Simulation summary

Pd2Ni (I4/mmm), +1% uniaxial strain along [001]
functional: GGA-PBEsol
atomic volume: 13.3 Å³/atom

FeSi2 (iron disilicide) (I4/mcm)
functional: r²SCAN+rVV10
remark: not the ground state
atomic volume: 12.1 Å³/atom
experimental value: FeSi2 (P4/mmm): volume = 12.88 Å³/atom (diffraction)

PdZr2Si2 (Immm)
functional: mBEEF
atomic volume: 16.7 Å³/atom

Mg4SSe3 (Pm-3m)
functional: r²SCAN
atomic volume: 19.7 Å³/atom

Cr3Ge (Pm-3n)
functional: CHGNet 0.3.0 (machine-learned potential)
atomic volume: 12.1 Å³/atom

Cd2Zn3 (P-3m1)
functional: GGA-PBEsol
atomic volume: 18.7 Å³/atom

Cd2ZnSe3 (P3m1)
functional: PBEsol+U
atomic volume: 26.1 Å³/atom

Pd3Rh (Pm-3m)
functional: HSE
atomic volume: 14.5 Å³/atom

Ga2Mg2Se5 (P-3m1)
functional: r²SCAN+D3(BJ)
atomic volume: 23.0 Å³/atom

Cd2STe (R-3m)
functional: r²SCAN
atomic volume: 24.1 Å³/atom

TiZrBa2N4 (P4mm), (001) biaxial strain, ε = +2.4%
functional: DFT-LDA
atomic volume: 16.6 Å³/atom

Mo5Al (Cmmm)
functional: vdW-DF3-opt2
atomic volume: 15.4 Å³/atom

MnCuYGe2 (I-4m2)
functional: GGA-PBEsol
atomic volume: 16.6 Å³/atom

CaMgO2 (Pmmn)
functional: GGA-PBEsol
atomic volume: 11.5 Å³/atom

Mg3BN3 (magnesium boronitride) (P4/mmm), (001) biaxial strain, ε = +3%
functional: vdW-DF-cx
atomic volume: 11.3 Å³/atom
experimental value: unstrained Mg3BN3 (P63/mmc): volume = 12.46 Å³/atom (diffraction)

LuRbO2 (R-3m)
functional: GGA-PBEsol
atomic volume: 18.3 Å³/atom
experimental value: volume = 15.98 Å³/atom (diffraction)

GaIn3TeS3 (Pm)
functional: r²SCAN+D3(BJ)
atomic volume: 25.0 Å³/atom

Zn2PtMg3 (P4/mmm)
functional: r²SCAN
atomic volume: 16.7 Å³/atom

RuLaGe (P4/nmm)
functional: r²SCAN+SOC
atomic volume: 22.2 Å³/atom

InLi2CaS4 (I-42m)
functional: HSEsol
atomic volume: 20.1 Å³/atom

Ru4CrNb3 (Im-3m)
functional: AM05
atomic volume: 14.8 Å³/atom

AlCo2Si (Immm)
functional: GGA-PBEsol
atomic volume: 10.8 Å³/atom

AlCo2Ta (P4/mmm)
functional: GGA-PBEsol
atomic volume: 12.5 Å³/atom

V2NbCN2 (Amm2)
functional: GGA-PBEsol
atomic volume: 9.4 Å³/atom

KZn2Cd2As3 (R-3m)
functional: mBEEF
atomic volume: 24.5 Å³/atom

CuAsO4 (I-4)
functional: r²SCAN
atomic volume: 12.8 Å³/atom

Sb2S3 (P-3m1)
functional: PET-OMat-S+D3(BJ) (machine-learned potential)
atomic volume: 24.1 Å³/atom
experimental value: Sb2S3 (Pnma): volume = 24.22 Å³/atom (128 K, diffraction)

PtAu5 (C2/m), at 8 GPa
functional: GGA-PBEsol
atomic volume: 16.0 Å³/atom

AlGaBeSe4 (I-4), (001) biaxial strain, ε = -0.8%
functional: GGA-PBEsol
atomic volume: 21.8 Å³/atom

InSc3Cd2O8 (R-3m)
functional: MACE-MPA-0+D3(BJ) (machine-learned potential)
atomic volume: 13.4 Å³/atom

Y2C (yttrium hypocarbide) (P63/mmc)
functional: optPBE-vdW
atomic volume: 23.3 Å³/atom
experimental value: Y2C (R-3m): volume = 22.71 Å³/atom (diffraction)

AlNb2C (R-3m)
functional: r²SCAN
atomic volume: 14.8 Å³/atom